First-principles data

| crystal | symmetry | observed | method | optical dielectric constant calculated with r2SCAN |
|---|---|---|---|---|
| Mg5Zn2O7 | R-3m | - | DFT (r2SCAN) | 3.39 |
| Li4CuGaSe4 | P21/m | - | DFT (r2SCAN) | 5.85 |
| Zn3Ge5Re4O6N10 | R3m | - | DFT (r2SCAN) | 7.16 |
| Ge3MoTe3O2F16 | C2 | - | DFT (r2SCAN) | 3.17 |
| Cs2LiLuCl6 | Fm-3m | - | DFT (r2SCAN) | 2.89 |
| Li2CaMgAl2N4 | P-1 | - | DFT (r2SCAN) | 4.65 |
| Zn3TiGe2O9 | P-3 | - | DFT (r2SCAN) | 4.56 |
| MgHg4S5 | I-4 | - | DFT (r2SCAN) | 7.72 |
| MgHg3S4 | I-42m | - | DFT (r2SCAN) | 7.12 |
| K2Si2H7 | R3 | - | DFT (r2SCAN) | 2.98 |
| SnS | R3 | SnS (Pnma): electronic permittivity = 19 (single crystal, along b, 300 K, oscillator fit to polarised far-infrared reflectivity) | DFT (r2SCAN) | 9.88 |
| Cs2AuF | Pnma | - | DFT (r2SCAN) | 3.38 |
| Al2VO4(PO4) | C2 | - | DFT (r2SCAN) | 2.40 |
| Ba8Mo8O31(O2) | P1 | - | DFT (r2SCAN) | 3.39 |
| Al2SbAs | I-42d | - | DFT (r2SCAN) | 9.37 |
| two-layer pseudowollastonite (CaSiO3) | - | - | DFT (r2SCAN) | 2.72 |
| Y2HfS5 | Pnma | - | DFT (r2SCAN) | 7.99 |
| Na2HgGeO4 | Pc | - | DFT (r2SCAN) | 3.48 |
| HgGaF5 | C2/c | - | DFT (r2SCAN) | 2.59 |
| Ba8O(O2)7 | P4/nmm | - | DFT (r2SCAN) | 3.44 |
| Cd3SF4 | R-3m | - | DFT (r2SCAN) | 4.10 |
| LiCuTe | F-43m | - | DFT (r2SCAN) | 9.47 |
| Ag2ZnGeS4 | Pc | - | DFT (r2SCAN) | 6.32 |
| Rb3Li2CuMg2ZnTeS5 | Imm2 | - | DFT (r2SCAN) | 4.25 |
| CaSi2B2O8 | P-1 | - | DFT (r2SCAN) | 3.19 |
| SrLuMgGa2S6F | P312 | - | DFT (r2SCAN) | 4.55 |
| HfZrO4 | P21 | - | DFT (r2SCAN) | 4.70 |
| Sr6Pb12(OH)4S15Br2 | C2/m | - | DFT (r2SCAN) | 7.56 |
| CdPdSn2O6 | Cmmm | - | DFT (r2SCAN) | 5.07 |
| TaAsO4 | Pna21 | - | DFT (r2SCAN) | 4.87 |
| Zn4PS2Br | I-42m | - | DFT (r2SCAN) | 5.74 |
| Li2Sr2Mg2SiTe3 | Pm | - | DFT (r2SCAN) | 6.81 |